r2SCAN+rVV10 shifted to the HSE06 gap run on Rb2SmAcTe4 (space group P2/m) finished: static refractive index n(0) = 2.40, ion-clamped dielectric constant = 5.76, refractive index at 589 nm = 2.67, long-wavelength refractive-index anisotropy = 0.139, birefringence at a wavelength of 589 nm = 0.240, absorption threshold for vertical transitions at α = 1 μm⁻¹ = 2.67 eV
r2SCAN shifted to the HSE06 gap run on La4Si2O7Se3 (space group I41/amd) finished: static refractive index n(0) = 2.23, ion-clamped dielectric constant = 4.98, refractive index at 589 nm = 2.33, long-wavelength refractive-index anisotropy = 0.017, birefringence at a wavelength of 589 nm = 0.017, Abbe coefficient = 17
r2SCAN+rVV10 shifted to the HSE06 gap run on Li2Ge3Br8 (space group C2/m) finished: static refractive index n(0) = 2.28, ion-clamped dielectric constant = 5.22, refractive index at 589 nm = 2.42, long-wavelength refractive-index anisotropy = 0.013, birefringence at a wavelength of 589 nm = 0.017, Abbe coefficient = 13
r2SCAN+rVV10 shifted to the HSE06 gap run on BaLaSb2S6 (space group P21/c) finished: static refractive index n(0) = 2.77, ion-clamped dielectric constant = 7.65, refractive index at 589 nm = 3.08, long-wavelength refractive-index anisotropy = 0.208, birefringence at a wavelength of 589 nm = 0.327, absorption threshold for vertical transitions at α = 1 μm⁻¹ = 2.38 eV
r2SCAN+U shifted to the HSE06 gap run on CeNi(BO3)2 (space group R-3) finished: static refractive index n(0) = 2.02, ion-clamped dielectric constant = 4.09, refractive index at 589 nm = 2.12, long-wavelength refractive-index anisotropy = 0.075, birefringence at a wavelength of 589 nm = 0.083, Abbe coefficient = 11
r2SCAN shifted to the HSE06 gap run on Bi2ScAlO6 (space group P21/c) finished: static refractive index n(0) = 2.42, ion-clamped dielectric constant = 5.84, refractive index at 589 nm = 2.52, long-wavelength refractive-index anisotropy = 0.044, birefringence at a wavelength of 589 nm = 0.050, Abbe coefficient = 19
r2SCAN+rVV10 shifted to the HSE06 gap run on NH4AlCl4 (space group I41/a) finished: static refractive index n(0) = 1.61, ion-clamped dielectric constant = 2.60, refractive index at 589 nm = 1.63, long-wavelength refractive-index anisotropy = 0.018, birefringence at a wavelength of 589 nm = 0.019, Abbe coefficient = 53
r2SCAN+rVV10 shifted to the HSE06 gap run on KTlBeCl4 (space group P21/m) finished: static refractive index n(0) = 1.79, ion-clamped dielectric constant = 3.22, refractive index at 589 nm = 1.83, long-wavelength refractive-index anisotropy = 0.023, birefringence at a wavelength of 589 nm = 0.025, Abbe coefficient = 34
r2SCAN shifted to the HSE06 gap run on Sr2CeMgS5 (space group Cmc21) finished: static refractive index n(0) = 2.36, ion-clamped dielectric constant = 5.55, refractive index at 589 nm = 2.61, long-wavelength refractive-index anisotropy = 0.116, birefringence at a wavelength of 589 nm = 0.185, absorption threshold for vertical transitions at α = 1 μm⁻¹ = 2.35 eV
r2SCAN shifted to the HSE06 gap run on K3Mg(CO3)(PO4) (space group Pmmn) finished: static refractive index n(0) = 1.56, ion-clamped dielectric constant = 2.43, refractive index at 589 nm = 1.57, long-wavelength refractive-index anisotropy = 0.068, birefringence at a wavelength of 589 nm = 0.072, Abbe coefficient = 77
r2SCAN+rVV10 shifted to the HSE06 gap run on Cd4Se3S (space group Pmn21) finished: static refractive index n(0) = 2.42, ion-clamped dielectric constant = 5.87, refractive index at 589 nm = 2.65, long-wavelength refractive-index anisotropy = 0.011, birefringence at a wavelength of 589 nm = 0.038, absorption threshold for vertical transitions at α = 1 μm⁻¹ = 1.76 eV [experiment: CdSe0.75S0.25 (alloy, P63mc): refractive index = 2.38 (film, transmission)]
r2SCAN+U shifted to the HSE06 gap run on CaNi2TeO6 (space group R3) finished: static refractive index n(0) = 1.96, ion-clamped dielectric constant = 3.84, refractive index at 589 nm = 2.00, long-wavelength refractive-index anisotropy = 0.016, birefringence at a wavelength of 589 nm = 0.016, Abbe coefficient = 31
r2SCAN+U shifted to the HSE06 gap run on BiCo4O8 (space group C2/m) finished: static refractive index n(0) = 2.56, ion-clamped dielectric constant = 6.54, refractive index at 589 nm = 2.88, long-wavelength refractive-index anisotropy = 0.208, birefringence at a wavelength of 589 nm = 0.338, absorption threshold for vertical transitions at α = 1 μm⁻¹ = 2.29 eV
r2SCAN+U shifted to the HSE06 gap run on LiSr4Mo3O12 (space group Im-3m) finished: static refractive index n(0) = 2.37, ion-clamped dielectric constant = 5.64, refractive index at 589 nm = 2.88, absorption threshold for vertical transitions at α = 1 μm⁻¹ = 2.29 eV, calculated absorption onset relative to the band gap = 0.74 eV, absorption threshold for vertical transitions at α = 10 μm⁻¹ = 2.34 eV
r2SCAN+rVV10 shifted to the HSE06 gap run on BaAs2 (space group Pc) finished: static refractive index n(0) = 3.44, ion-clamped dielectric constant = 11.9, refractive index at 589 nm = 3.86, long-wavelength refractive-index anisotropy = 0.607, birefringence at a wavelength of 589 nm = 0.675, absorption threshold for vertical transitions at α = 1 μm⁻¹ = 0.94 eV
r2SCAN shifted to the HSE06 gap run on CaUO4 (calcium monouranate) (space group R-3m) finished: static refractive index n(0) = 2.26, ion-clamped dielectric constant = 5.10, refractive index at 589 nm = 2.36, long-wavelength refractive-index anisotropy = 0.005, birefringence at a wavelength of 589 nm = 0.055, Abbe coefficient = 17